First-principles data

compound; symmetry; case; functional; remark; result; experiment
NaSn2As2; R-3m; -1.2% uniaxial strain along [1-100]; PW91; -; "D(E) averaged from about 0.2 eV below to about 0.2 eV above EF 0.328 states/eV per atom; ΔE vs. the undeformed cell 0.645 meV per atom; uniaxial stress σ (positive in tension) -0.677 GPa"; -
body-centered cubic elemental silver; -; -; WC; -; "D(E) averaged from about 0.2 eV below to about 0.2 eV above EF 0.271 states/eV per atom; average vF 13.94 10⁵ m/s"; -
palladium; -; -; r²SCAN; -; "D(E) averaged from about 0.2 eV below to about 0.2 eV above EF 2.071 states/eV per atom; average vF 2.921 10⁵ m/s; Voigt–Reuss–Hill shear modulus 41.78 GPa; isotropic Young's modulus in the Voigt–Reuss–Hill (VRH) scheme 116.7 GPa; elastic modulus C11 219.5 GPa; elastic modulus C12 173.4 GPa"; shear modulus 48.1 GPa (293 K), Young's modulus 117 GPa (99.5% purity), C11 226 GPa (fcc, single crystal, 298 K), C12 176.1 GPa (0 K, adiabatic)
HfTiCSi; R3m; (0001) plane strained biaxially by +4.5%; GGA-PBE; -; "D(E) averaged from about 0.2 eV below to about 0.2 eV above EF 0.480 states/eV per atom; average vF 4.269 10⁵ m/s; ΔE vs. the undeformed cell 38.31 meV per atom; mean in-plane normal stress in the tension-positive convention 9.631 GPa"; -
TiWCP; P-6m2; under uniaxial strain of +0.5% in the [0001] direction; GGA-PBE; -; "D(E) averaged from about 0.2 eV below to about 0.2 eV above EF 0.414 states/eV per atom; ΔE vs. the undeformed cell 0.216 meV per atom; uniaxial stress σ (positive in tension) 1.234 GPa"; -
TiTaRe2; Pmmm; +2% biaxial strain in (010), no Poisson relaxation; r²SCAN; -; D(E) averaged from about 0.2 eV below to about 0.2 eV above EF 0.482 states/eV per atom; -
NaTiO2; R-3m; -; PW91; -; "D(E) averaged from about 0.2 eV below to about 0.2 eV above EF 0.607 states/eV per atom; average vF 1.947 10⁵ m/s; spin polarization around the Fermi energy 57.76 %; maximum atom-resolved spin moment 0.427 μ_B"; -
TiNbSi4; I4/mmm; -; GGA-PBEsol; -; D(E) averaged from about 0.2 eV below to about 0.2 eV above EF 0.642 states/eV per atom; -
Fe2CoPd; P4/mmm; under uniaxial strain of -1.2% in the [001] direction; GGA-PBEsol; -; "D(E) averaged from about 0.2 eV below to about 0.2 eV above EF 0.735 states/eV per atom; average vF 3.347 10⁵ m/s; spin polarization around the Fermi energy -60.60 %; maximum atom-resolved spin moment 2.794 μ_B"; -
Sn2CGe; Pmn21; pressurized to 1 GPa; GGA-PBE; -; D(E) averaged from about 0.2 eV below to about 0.2 eV above EF 0.088 states/eV per atom; -
HfTiGe2; P21/m; keeping the HfTiSi2 lattice; GGA-PBE; -; D(E) averaged from about 0.2 eV below to about 0.2 eV above EF 0.249 states/eV per atom; -
Fe2CoNi; R3m; -; LDA (VWN); -; "D(E) averaged from about 0.2 eV below to about 0.2 eV above EF 1.346 states/eV per atom; average vF 2.114 10⁵ m/s; spin polarization around the Fermi energy -48.26 %; maximum atom-resolved spin moment 2.458 μ_B"; -
Ta4Nb2N3; Cm; +1% biaxial strain in the (001) plane; r²SCAN; -; "D(E) averaged from about 0.2 eV below to about 0.2 eV above EF 0.347 states/eV per atom; ΔE vs. the undeformed cell 3.672 meV per atom; mean in-plane normal stress in the tension-positive convention 4.683 GPa"; -
Ge4SnC3; P3m1; (0001) plane strained biaxially by +0.5%; GGA-PBE; -; "D(E) averaged from about 0.2 eV below to about 0.2 eV above EF 0.220 states/eV per atom; ΔE vs. the undeformed cell 0.485 meV per atom; mean in-plane normal stress in the tension-positive convention 0.983 GPa"; -
hexagonal vanadium disilicide; -; -; GGA-PBEsol; -; D(E) averaged from about 0.2 eV below to about 0.2 eV above EF 0.566 states/eV per atom; -
V6PbGe; P-6m2; -; rSCAN; -; D(E) averaged from about 0.2 eV below to about 0.2 eV above EF 1.112 states/eV per atom; -
NbTiO4; P4/mmm; +1.6% uniaxial strain along [001]; WC; -; "D(E) averaged from about 0.2 eV below to about 0.2 eV above EF 0.643 states/eV per atom; spin polarization around the Fermi energy 91.55 %; maximum atom-resolved spin moment 0.427 μ_B"; -
bcc iron; -; -; r²SCAN; -; "D(E) averaged from about 0.2 eV below to about 0.2 eV above EF 0.750 states/eV per atom; average vF 4.432 10⁵ m/s; spin polarization around the Fermi energy -67.47 %; Voigt–Reuss–Hill shear modulus 64.83 GPa; isotropic Young's modulus in the Voigt–Reuss–Hill (VRH) scheme 173.9 GPa; elastic modulus C11 229.0 GPa"; shear modulus 82.2 GPa (averaged from the elastic constants by Kröner's method, at room temperature, by resonant ultrasound spectroscopy, on a single crystal), Young's modulus 200 GPa (bcc, 298 K), C11 242 GPa (α, single crystal, 293 K, ultrasonic)
MnFe2Ni3; P2/m; (001) plane strained biaxially by -2.25%; AM05; -; "D(E) averaged from about 0.2 eV below to about 0.2 eV above EF 1.034 states/eV per atom; spin polarization around the Fermi energy 26.85 %; maximum atom-resolved spin moment 2.332 μ_B"; -
Sn2PbSi; Pmm2; (001) plane strained biaxially by -1.5%; LAK; doubtful; D(E) averaged from about 0.2 eV below to about 0.2 eV above EF 0.085 states/eV per atom; -
NaTl-type LiIn; -; -; GGA-PBEsol; -; "D(E) averaged from about 0.2 eV below to about 0.2 eV above EF 0.190 states/eV per atom; average vF 6.160 10⁵ m/s"; -
Zr2WHfSi4; Pm; -; GGA-PBE; -; D(E) averaged from about 0.2 eV below to about 0.2 eV above EF 0.490 states/eV per atom; -
Ti4InAlO2; P-6m2; (10-10) plane strained biaxially by -1.6%; GGA-PBE; -; "D(E) averaged from about 0.2 eV below to about 0.2 eV above EF 0.620 states/eV per atom; ΔE vs. the undeformed cell 6.008 meV per atom; mean in-plane normal stress in the tension-positive convention -4.302 GPa"; -
Mg2GePBr3; P4/mmm; keeping the Mg2SnPBr3 lattice; LDA; doubtful; D(E) averaged from about 0.2 eV below to about 0.2 eV above EF 0.127 states/eV per atom; -
sulphur; Pm-3m; under uniaxial strain of +1% in the [111] direction; GGA-PBE; -; "D(E) averaged from about 0.2 eV below to about 0.2 eV above EF 0.471 states/eV per atom; average vF 14.68 10⁵ m/s"; -
NiCu3; Pmmm; -; GGA-PBE; doubtful; D(E) averaged from about 0.2 eV below to about 0.2 eV above EF 0.543 states/eV per atom; -
titanium mononitride; P-6m2; keeping the WN lattice; GGA-PBEsol; -; "D(E) averaged from about 0.2 eV below to about 0.2 eV above EF 0.574 states/eV per atom; average vF 2.803 10⁵ m/s; spin polarization around the Fermi energy 33.43 %; maximum atom-resolved spin moment 0.623 μ_B"; -
Pt2Sn3; P63/mmc; -; LDA; -; D(E) averaged from about 0.2 eV below to about 0.2 eV above EF 0.343 states/eV per atom; -
indium; Im-3m; -; GGA-PBEsol; -; "D(E) averaged from about 0.2 eV below to about 0.2 eV above EF 0.466 states/eV per atom; average vF 15.08 10⁵ m/s; elastic modulus C11 43.92 GPa; elastic modulus C12 47.66 GPa; elastic modulus C44 10.87 GPa"; -
GeSnC2; R3m; +2.4% uniaxial strain along [0001]; GGA-PBE; -; "D(E) averaged from about 0.2 eV below to about 0.2 eV above EF 0.106 states/eV per atom; ΔE vs. the undeformed cell 7.165 meV per atom; uniaxial stress σ (positive in tension) 6.120 GPa"; -
CrV3O6; R3m; -; PBEsol+U; -; D(E) averaged from about 0.2 eV below to about 0.2 eV above EF 0.501 states/eV per atom; -
MnFeCoNi5; Pmm2; +3.6% biaxial strain in (001), no Poisson relaxation; GGA-PBE; -; "D(E) averaged from about 0.2 eV below to about 0.2 eV above EF 0.730 states/eV per atom; spin polarization around the Fermi energy -37.78 %; maximum atom-resolved spin moment 3.233 μ_B"; -